We ran DFT (r2SCAN) on MoWS₄ (space group R3m, no. 160) and found that its calculated smallest direct gap is 1.607 eV. When Mo0.5W0.5S2 (alloy, 2H, P63/mmc) is measured, the smallest direct gap is 1.94 eV (80 K, reflectance spectroscopy).
When Al₂Ga₄P₃As₃ (space group P4̄m2, no. 115) (+4.5% axial strain along [100] at fixed cross-section) is calculated with DD-RSH-CAM, the calculated smallest direct gap is 1.734 eV.
We ran DD-r2SCANH on Ga₃YN₄ (space group Pmm2, no. 25) (using the InGa₃N₄ cell parameters) and found that its calculated smallest direct gap is 3.530 eV.
We ran GW (G0W0@r2SCAN) on Cd₂Zn₂Se₃Te (space group Pm, no. 6) and found that its calculated smallest direct gap is 1.295 eV.
When SnHf₃O₈ (space group I4̄2m, no. 121) (under biaxial strain of +1.2% in the (001) plane) is calculated with DFT (r2SCAN), the calculated smallest direct gap is 4.316 eV.
When InVO4 (space group Cmcm) (-0.75% biaxial strain in the (100) plane) is calculated with DD-r2SCANH, the calculated smallest direct gap is 5.869 eV.
We ran DD-PBE0 on LaNa₂O₆I (space group R3̄, no. 148) (under biaxial strain of +1% in the (112̄0) plane) and found that its calculated smallest direct gap is 5.871 eV.
We ran hybrid DFT (HSE06) on TaY₃S₇ (space group Cmcm, no. 63) and found that its calculated smallest direct gap is 1.616 eV and its directional harmonic mean hole mass ⟨1/mh*⟩⁻¹ is 0.751 m_e.
We ran DFT (r2SCAN) on BeRbSb (space group P6̄m2, no. 187) (using the KBeSb cell parameters) and found that its calculated smallest direct gap is 1.703 eV.
We ran PBE0 on Zn₃Cd₂S₄Se (space group I4̄m2, no. 119) and found that its calculated smallest direct gap is 2.947 eV, its GH is 25.20 GPa, its Young's modulus E in the Hill approximation is 67.14 GPa, its c11 is 108.2 GPa, its c12 is 33.90 GPa and its c13 is 56.54 GPa.
We ran hybrid DFT (HSE06) on Ga₂BP₃ (space group I4̄m2, no. 119) and found that its calculated smallest direct gap is 1.475 eV.
We ran hybrid DFT (HSE06) on Pb₂BaI₆ (space group R3̄m, no. 166) and found that its calculated smallest direct gap is 3.044 eV.
When Ga₂ZnCu₂Se₅ (space group Cm, no. 8) is calculated with hybrid DFT (HSE06), the calculated smallest direct gap is 1.032 eV.
When Rb₂SeBr₆ (space group Fm3̄m, no. 225) (using the Rb₂SeCl₆ cell parameters) is calculated with HSEsol, the calculated smallest direct gap is 2.629 eV.
When 2H-ScCuO2 (space group P63/mmc) is calculated with hybrid DFT (HSE06), the calculated smallest direct gap is 3.773 eV. As measured, ScCuO2 (3-layer polytype, R-3m) has an optical gap of 3.88 eV (powder, UV-vis absorption spectra).
We ran r2SCAN+D3(BJ) on GaNbO4 (space group Cmcm) (on the lattice of LuNbO4) and found that its calculated smallest direct gap is 3.555 eV.
We ran hybrid DFT (HSE06) on CsAgTe (space group P4/nmm) and found that its calculated smallest direct gap is 1.771 eV.
We ran PBE0-1/3 on ZrSrO₂Se (space group P4mm, no. 99) and found that its calculated smallest direct gap is 5.363 eV.
When wurtzite beryllium selenide (+3% [11̄00]/[112̄0] shear strain) is calculated with hybrid DFT (HSE06), the calculated smallest direct gap is 4.840 eV. As measured, unstrained BeSe (zincblende, F-43m) has a smallest direct gap of 5.5 eV (direct gap at zone centre).
When BiBa₂Rb₂Sb (space group P4̄m2, no. 115) is calculated with PBE0, the calculated smallest direct gap is 1.912 eV, the GH is 8.56 GPa, the Young's modulus E in the Hill approximation is 22.21 GPa, the c11 is 29.16 GPa, the c12 is 14.95 GPa and the c13 is 10.87 GPa.
When Zn₃CdO₄ (space group P4̄m2, no. 115) is calculated with PBE0, the calculated smallest direct gap is 2.476 eV. When Zn3CdO4 (alloy, P63mc) is measured, the band gap is 2.46 eV (film, near-band-edge luminescence).
When ZrCaK₂S₄ (space group P2/m, no. 10) is calculated with GW (G0W0@HSE06), the calculated smallest direct gap is 2.887 eV.
We ran hybrid DFT (HSE06) on PdRb₂SSe (space group Imm2, no. 44) and found that its calculated smallest direct gap is 2.644 eV.
We ran DFT (LDA) on Y₂GaInN₄ (space group R3m, no. 160) and found that its calculated smallest direct gap is 0.807 eV.
We ran HLE17 on TiNH (space group F-43m) and found that its calculated smallest direct gap is 0.808 eV.
We ran DFT (LDA) on MgHgTe2 (space group Pmn21) and found that its calculated smallest direct gap is 0.341 eV.
When Zn₆CdSe₇ (space group R3m, no. 160) is calculated with HISS+SOC, the calculated smallest direct gap is 2.285 eV.
When YCuSrS₃ (space group Cmcm, no. 63) (using the SrCuBiS₃ cell parameters) is calculated with hybrid DFT (HSE06), the calculated smallest direct gap is 2.558 eV.
We ran DFT (r2SCAN) on Pb₃Sr₂BaS₆ (space group C2/m, no. 12) (using the BaCa₂Pb₃S₆ cell parameters) and found that its calculated smallest direct gap is 2.129 eV.
We ran DFT (PBEsol) on AuSr₂Sb (space group Fm3̄m, no. 225) and found that its calculated smallest direct gap is 0.669 eV.
When Ag₂CaSiSe₄ (space group I4̄2m, no. 121) is calculated with hybrid DFT (HSE06), the calculated smallest direct gap is 1.544 eV.
We ran BEEF-vdW on Mg₂SSe (space group R3̄m, no. 166) and found that its calculated smallest direct gap is 2.747 eV.